DFT results

According to DFT (PBEsol), scheelite calcium tungsten oxide has a volume of 13 Å³ per atom. Measurements on CaWO4 (I41/a) find a volume of 13.02 Å³/atom (298 K, diffraction).
At the revPBE level, M'-yttrium tantalate shows a volume of 13 Å³ per atom. When YTaO4 (P2/c) is measured, the volume is 12.21 Å³/atom (diffraction).
According to MACE-MPA-0 (a learned potential that was trained on PBE), at its own relaxed structure and not DFT's, cuprostibite (dicopper antimonide) has a volume of 16 Å³ per atom. Measurements on it find a volume of 16.28 Å³/atom (diffraction).
According to PBE0, Sr2Co2O5 [Ima2] has a volume of 13 Å³ per atom. When it is measured, the volume is 13.36 Å³/atom (diffraction).
At the revPBE+D3 level, scheelite-type barium molybdate shows a volume of 17 Å³ per atom. Experimentally, it has a volume of 16.67 Å³/atom (298 K, diffraction).
At the HSEsol level, CdS₄Tm₂ [Fd-3m] shows a volume of 24 Å³ per atom.
According to r2SCAN0, Ba₂GdInTe₅ [Cmc2₁] has a volume of 37 Å³ per atom. When Ba2GdInTe5 (Cmc21) is measured, the volume is 35.32 Å³/atom (153 K, diffraction).
At the r2SCAN+D4 level, C15 Cr₂Zr shows a volume of 16 Å³ per atom. In experiments on Cr2Zr (Fd-3m), the volume is 15.65 Å³/atom (diffraction).
According to rVV10, chromic sulfate [R-3] has a volume of 13 Å³ per atom. As measured, Cr2(SO4)3 (R-3) has a volume of 12.30 Å³/atom (diffraction).
According to BEEF-vdW, tetragonal TlS [I4/mcm] has a volume of 29 Å³ per atom. Experimentally, it has a volume of 25.76 Å³/atom (diffraction).
According to optB86b-vdW, gray arsenic [R-3m] has a volume of 22 Å³ per atom. When As (R-3m) is measured, the volume is 21.52 Å³/atom (299 K, diffraction).
According to r2SCAN0, lead sesquioxide [P2₁/c] has a volume of 15 Å³ per atom. Experimentally, it has a volume of 15.28 Å³/atom (diffraction).
At the DFT-LDA level, Pb4(BO3)2(SO4) [P21/c] shows a volume of 14 Å³ per atom. In experiments on Pb4(BO3)2(SO4) (P21/c), the volume is 14.55 Å³/atom (294 K, diffraction).
According to MS2, chalcopyrite CuInSe2 [I-42d] has a volume of 24 Å³ per atom. Measurements on it find a volume of 24.29 Å³/atom (diffraction).
At the r2SCAN+D3 level, CsCl-type thallium(I) bromide [Pm-3m] shows a volume of 31 Å³ per atom. When TlBr (Pm-3m) is measured, the volume is 31.52 Å³/atom (diffraction).
At the r2SCAN+rVV10 level, Ba₂InSbSe₅ [Cmc2₁] shows a volume of 30 Å³ per atom. In experiments on Ba2InSbSe5 (Cmc21), the volume is 29.56 Å³/atom (153 K, diffraction).